{"formula": "Pt2CoAl3", "sg": "P4/mmm", "case": "uniaxial [110] strain of +1.5%", "xc": "PBEsol", "calculated VBM–CBM gap [eV]": 0.00}
{"formula": "zinc-blende AlP", "case": "ε = +2% along [110], all other strain components zero", "xc": "DD-r2SCANH", "calculated minimum direct energy gap [eV]": 4.267, "experiment": "unstrained AlP (zincblende, F-43m): smallest direct gap 3.62 eV (298 K)"}
{"formula": "Ti2MoNi", "sg": "Fm-3m", "case": "lattice fixed to that of Ti2MoAl", "xc": "SCAN", "electronic DOS in a window of about ±0.2 eV centered on the Fermi energy [states/eV per atom]": 0.475, "average band velocity magnitude at EF [10⁵ m/s]": 3.354, "spin polarization near the Fermi level [%]": 18.72, "maximum local spin moment [μ_B]": 0.355}
{"formula": "ZrV2C", "sg": "P63/mmc", "xc": "LDA", "calculated VBM–CBM gap [eV]": 0.00}
{"formula": "CdPb4SSe4", "sg": "I-4m2", "xc": "vdW-DF-cx", "remark": "doubtful: it includes the strain energy of another functional's geometry", "formation energy from the elements [eV/atom]": -0.37}
{"formula": "Cs2TlVSe4", "sg": "I-42m", "case": "at p = 2 GPa", "xc": "GW (G₀W₀@r2SCAN)", "calculated minimum direct energy gap [eV]": 3.001}
{"formula": "η-AuSn4", "sg": "Ccce", "xc": "HISS+SOC", "cell volume per atom [Å^3/atom]": 24.9, "experiment": "AuSn4 (Aea2): volume 24.84 Å³/atom (diffraction)"}
{"formula": "orthorhombic NiSi", "sg": "Pnma", "case": "uniaxial [001] strain of -1%", "xc": "BEEF-vdW", "cell volume per atom [Å^3/atom]": 12.2, "experiment": "unstrained NiSi (Pnma): volume 12.10 Å³/atom (diffraction)"}